DFT results

With r2SCAN+rVV10, we obtain for WMoTe4 in Pmn21 a volume of 26.2 Å³ per atom.
Calculations on Hf3Co7Be2 in #166 with PBE yield an energy of formation of -0.37 eV per atom.
With r²SCAN, we obtain for Ac2MgSiO6 in Fm-3m a static permittivity of 22.0.
Calculations on orthorhombic MnFeP with r²SCAN yield a largest atomic moment of 3.33 μB, a magnetisation of 1.34 T, a size of the spin polarisation at Fermi level of 15 % and a lead of parallel spins over the best other order of 15 meV per magnetic atom. Experiment gives MnFeP (Pnma) an ordered moment of 2.6 μB (for Mn).
Calculations on K2TlFe3O6 in #1 with r²SCAN yield a largest atomic moment of 3.56 μB, a magnetisation of 0.00 T and a lead of parallel spins over the best other order of -372 meV per magnetic atom.
With r²SCAN, we obtain for CaH(NH2) in #62 an energy of formation of -0.61 eV per atom.
With r²SCAN, we obtain for Th4Ni4Si7 in #63 a volume of 17.8 Å³ per atom.
Calculations on AgLa2FeO6 in P21/c with PBE yield an energy of formation of -2.15 eV per atom.
With PBE, we obtain for K2LiAlH6 in #166 (species: H2, start: crystal) an energy to give off H2 of 0.77 eV per molecule and a mass that the first step gives off as H2 of 2.56 %.
With r2SCAN+U, we obtain for Cu2Mn3O8 in #12 a density of 5.33 g/cm³ and an energy above competing phases of 9 meV/atom. When Cu2Mn3O8 (C2/m) is measured, the density is 5.23 g/cm³ (monoclinic, single crystal, directly measured density, not X-ray).
Calculations on rh-indium(III) oxide with HSE06 yield a calculated band gap of 2.78 eV. Experimentally, it has a band gap of 3.0 eV (corundum type, approximate).
With r²SCAN, we obtain for NbRuB in Pmma a density of 9.33 g/cm³, an energy above competing phases of 9 meV/atom, a cohesive energy of 6.93 eV/atom and a states at Fermi level of 0.52 per eV per atom.
With G₀W₀@HSE06, we obtain for cubic BaF2 in Fm-3m (start: HSE06) a least direct gap by G0W0 from HSE06 of 11.16 eV and an excess of the least direct gap over the band gap by G0W0 from HSE06 of 0.12 eV. As measured, it has a smallest direct gap of 11.0 eV (fluorite, single crystal, Γ15-Γ1 interband transition, above exciton peak, reflection spectra).
With r2SCAN+rVV10, we obtain for Hf(CN2)2 (hafnium carbodiimide) in #10 a net moment of 0.00 μB per atom.
With r2SCAN+rVV10, we obtain for LiH7S4O16 in #2 a calculated least direct gap of 6.84 eV.
Calculations on Ca6NiMn2N6 in #148 with r2SCAN+rVV10 yield an energy of formation of -0.88 eV per atom.
With HSE06, we obtain for RbSnF3 in Pmn21 a calculated band gap of 4.58 eV.
With PBE, we obtain for Zr2V3Co in #194 a density of 6.85 g/cm³, an energy above competing phases of 9 meV/atom, a cohesive energy of 5.74 eV/atom and a states at Fermi level of 1.17 per eV per atom.
Calculations on Sr2CdN2 in #139 with r²SCAN yield a density of 5.16 g/cm³, an energy above competing phases of 41 meV/atom and a cohesive energy of 3.39 eV/atom.
With PBE, we obtain for HfZrSiO6 in #15 an energy of formation of -3.19 eV per atom.
With r²SCAN, we obtain for PtAl2 (platinum dialuminide) in #140 a calculated band gap of 0.00 eV. Experiment gives PtAl2 (Fm-3m) a band gap of 0 eV (a metal, no gap).
With r²SCAN, we obtain for Ag2BiSe2 in #164 a calculated band gap of 0.00 eV.
With r2SCAN+rVV10, we obtain for Ca2TeI2 in P-3m1 a density of 4.14 g/cm³, an energy above competing phases of 2 meV/atom and a cohesive energy of 3.85 eV/atom.
Calculations on CsCl-type MgPd in Pm-3m with the RPA on formation and cohesion (on PBEsol's orbitals) yield a cohesive energy by the RPA of 3.20 eV per atom and a formation energy by the RPA of -0.74 eV per atom.